Simulation summary

crystal & space group & theory & elastic constant C$_{33}$ [GPa] & elastic constant C$_{44}$ [GPa] & elastic constant C$_{66}$ [GPa] & observed \\
\hline
cubic BaSnO3 & Pm-3m & r2SCAN+D3 & 302 & 106 & 106 & - \\
ceria (CeO$_2$) & - & PBE+D3 & 342 & 53.6 & 53.6 & C44 = 60 GPa (Brillouin scattering) \\
diamond (carbon) & - & r2SCAN+D4 & 1120 & 593 & 593 & C44 = 550 GPa (diamond, single crystal, 298 K) \\
NbN & Fm-3m & revPBE+D3 & 771 & 75.1 & 75.1 & C44 = 117 GPa (295 K, neutron scattering) \\
strontianite (strontium carbonate) & #62 & MS2 & 110 & 37.9 & 27.1 & - \\
chromium(III) oxychloride (CrOCl) & #59 & PBEsol & 5.1 & 2.0 & 38.6 & - \\
iron monoaluminide (FeAl) & #221 & AM05 & 283 & 156 & 156 & - \\
cobalt(II,III) oxide (Co$_3$O$_4$) & #227 & BEEF-vdW & 280 & 92.5 & 92.5 & - \\